Calculated properties

With r2SCAN, we obtain for substitutional bismuth on the silicon site (site 2 of 2) in GeSi₅N₈ (I-4) (1 out of 20) a net μ_spin per cell of 1 Bohr magnetons and a max. atomic spin moment m_s of 0.142 Bohr magnetons.
With LDA, we obtain for substitutional potassium on the barium site in BaPtP (P2₁3) (1 out of 8) a D(E) averaged from about 0.4 eV below to about 0.4 eV above E_F of 0.393 states/eV per atom.
With PBE, we obtain for TiMoAl₆ (C2/m) a closest atom–atom distance of 2.695 Å.
With optB86b-vdW, we obtain for the (111) surface of ThTl3 (Pm-3m) (11.0 Å film) a workfunction of 3.88 eV.
As measured, undoped PbF2 (phase not stated) has a band gap of 5.8 eV (300 K). Calculations on O substituting for F in PbF2 (R-3m) (under -3% of biaxial strain in the (111) plane, 1 in 16) with PBEsol yield a calculated largest gap near E_F of 3.415 eV and a calculated highest occupied to lowest unoccupied eigenvalue gap of 0.000 eV.
With PBE, we obtain for the TiNbGe₂Si₂(1 0 0) surface (C2) (8.6 Å thin film) a D(E) averaged from about 0.2 eV below to about 0.2 eV above E_F of 0.583 states/eV per atom.
With LDA, we obtain for the RhAl₃(1 1 1) surface (Pm-3m) (8.9 Å thin film) (remark: doubtful: it includes the strain energy of another functional's geometry) a γ_surf of 0.92 J/m^2.
Calculations on substitutional tungsten on the zirconium site in Zr₂CSe (R-3m) (1 out of 14) with PBE yield a D(E) averaged from about 0.4 eV below to about 0.4 eV above E_F of 0.349 states/eV per atom.
With LAK, we obtain for Sn₃Si₅ (I-42m) a D(E) averaged from about 0.4 eV below to about 0.4 eV above E_F of 0.381 states/eV per atom.
With PBEsol, we obtain for Zr₂CoFeIn (Cmmm) a volume per atom of 16.7 A^3/atom.
As measured, GaP (P63mc) has a band gap of 2.19 eV (nanostructure, film, 10 K, photoluminescence excitation). Calculations on wurtzite gallium(III) phosphide (P6₃mc) with PBEsol yield a calculated minimum direct band gap of 1.297 eV.
Calculations on HfZrTi2O8 (I-4) with rev-vdW-DF2 (remark: doubtful: it includes the strain energy of another functional's geometry) yield an E_mix (ref. HfZr₃O₈ and HfTi₃O₈, both I-42m) of -48.87 meV per atom.
With LDA, we obtain for a neutral hydrogen interstitial defect in HfTi₃O₈ (Pm) (24-site supercell, all Δμ = 0 relative to the elemental phases) a formation enthalpy of 0.60 eV.
With HSE06, we obtain for the Sc₂TaNbO₈(0 1 0) surface (Cmmm) (10.4 Å thin film) an ionization potential of 8.11 eV.
Experiment gives LaAu (Cmcm) a = 3.95, b = 11.2, c = 4.78 Å (on the paper's own axes). Calculations on LaAu (Cmcm) (with -0.5% equibiaxial strain applied parallel to (001)) with PBEsol yield a lattice parameter a of 3.912 Å, a unit-cell parameter b of 11.31 Å and a c lattice constant of 4.787 Å.
With PBE, we obtain for the (010) surface of FeCoNi (Imm2) (7.0 Å film) a net spin moment of 1.70 μB per atom.
With r2SCAN, we obtain for Ti₂Cu (I4/mmm) a volume per atom of 15.2 A^3/atom.
With rev-vdW-DF2, we obtain for PbCdHgZn₃Se₆ (Cm) a conduction-band effective mass of 0.29 m₀.
With r2SCAN, we obtain for neutral lead on the silicon site (next to 3 Ge and 1 Pb) in SnPb₂Si₃Ge₆ (P31m) (36-site supercell, all Δμ = 0 relative to the elemental phases) a formation enthalpy of 0.04 eV.
With PBEsol, we obtain for CsTlTiF₆ (P3m1) an average electronic part of the relative permittivity of 2.691, a mean long-wavelength refractive index of 1.641 and a n_e − n_o of -0.086.
With rev-vdW-DF2, we obtain for the Tl₃Pb(0001) surface (P6₃/mmc) (5.6 Å thin film) a workfunction of 4.14 eV.
With PBE+D3(BJ), we obtain for a two-dimensional structure of SnGeS₂Se₂ (P2/m) (3 layers thick) an ionization potential of 5.72 eV.
With LDA, we obtain for the RuRhCoAl₃(0 1 0) surface (Amm2) (10.3 Å thin film) a D(E) averaged from about 0.2 eV below to about 0.2 eV above E_F of 0.542 states/eV per atom.
With PBEsol, we obtain for Y₂Sc₂InGa₂N₇ (Imm2) a ΔE_f of -1.05 eV atom⁻¹.